Calculated properties

Q: What does vdW-DF-cx give for a neutral Li vacancy (V_Li) in LiScTi₂O₆ (space group Pmc2₁) (cell size N_atoms = 40)?
A: The total spin moment per cell is 1 μB and the maximum spin magnetic moment on a single atom is 0.390 μB.

Q: What does PET-OMAD-S+D3(BJ) (machine-learned potential) give for a nanosheet of AgHS (space group Aem2) (4-layer stack)?
A: The energy of cleavage is 0.40 J m⁻².

Q: What does optB88-vdW give for Au4Ag3CdIn (space group Cm) (remark: doubtful: it includes the strain energy of another functional's geometry)?
A: The formation energy referenced to the C2/m phases of Au₄Ag₃In₂ and Au₄Ag₃Cd₂ is 4.719 meV per atom.

Q: What does HISS give for Mg₄Ag₃Ge (space group R3̄m)?
A: The D(E) averaged from about 0.4 eV below to about 0.4 eV above EF is 0.228 states/eV per atom.

Q: What does HSE give for half-Heusler NbCoGe?
A: The isotropic aggregate VP is 6.565 km s⁻¹, the polycrystalline transverse sound velocity is 3.715 km s⁻¹ and the Debye temperature (elastic) is 499.7 K.

Measurements on InGaS3 (P61) find a band gap of 2.73 eV (imaging spectroscopic ellipsometry).
Task: estimate the HSE03 result for InGaS₃ (space group Cc).
Answer: calculated energy band gap 2.22 eV

Q: What does N12 give for LaCuRhGe₂(100) (space group I4̄m2) (8.4 Å thick layer) (remark: doubtful: it includes the strain energy of another functional's geometry)?
A: The γ_surf is 1.30 J m⁻².

Q: What does r²SCAN give for substitutional Mg on the Al site (Mg_Al) in In₂AlSb₃ (space group Cmc2₁) (1 of 4 replaced) (remark: doubtful: it includes the strain energy of another functional's geometry)?
A: The ΔE_sub is -0.85 eV.

Task: estimate the GGA-PBEsol result for TaNb₂Mo₅ (space group Fmmm).
Answer: D(E) averaged from about 0.4 eV below to about 0.4 eV above EF 0.585 states/eV per atom

Q: What does r²SCAN+D3(BJ) give for Zr4I8Br3Cl (space group Cm)?
A: The atomic volume is 36.6 Å³ per atom.

Task: estimate the r²SCAN+SOC result for substitutional La on the Ca site (La_Ca) (14-fold site) in Ca₄AuAg₂In (space group R3̄m) (1 of 16 replaced).
Answer: D(E) averaged from about 0.4 eV below to about 0.4 eV above EF 0.543 states/eV per atom

Task: estimate the GGA-PBEsol result for InGa2AlS6 (space group C2/c).
Answer: atomic volume 20.1 Å³ per atom